Mn$_{5}$Fe$_{4}$O$_{12}$ [P-1, No. 2] was studied in r2SCAN+U, where its volume equals 11 Å³ per atom.
Within r2SCAN, Fe5Co3 [Pn-3m] is found to have a density of 8.29 g/cm³, an energy above competing phases of 65 meV/atom, a cohesive energy of 4.80 eV/atom and a states at Fermi level of 0.42 per eV per atom.
Cs$_{3}$AuPb$_{4}$ [Pmmn, No. 59] was studied in r2SCAN, where its net magnetic moment equals 0.0 μB per atom.
ZrCo2Si2 [I4/mmm] (compare: elements) was studied in RPBE, where its volume in RPBE equals 13.80 Å³ per atom and its formation energy in RPBE equals -0.767 eV per atom.
Experimentally, CrB2 (P6/mmm) has a formation enthalpy of -119 kJ/mol (at 298 K, by solute-solvent drop calorimetry). CrB$_{2}$ (chromium diboride) [R-3m, No. 166] was studied in r2SCAN, where its formation energy equals -0.3 eV per atom.
TiVC [I-42d] was studied in r2SCAN, where its bulk modulus equals 219 GPa.
Within r2SCAN, the (001) surface of FeCoPd$_{6}$ [P4/mmm, No. 123] is found to have a surface energy of 1.7 J/m².
Within HSE06, Sr$_{3}$Ga$_{4}$O$_{9}$ [P-1, No. 2] is found to have a calculated band gap of 4.6 eV.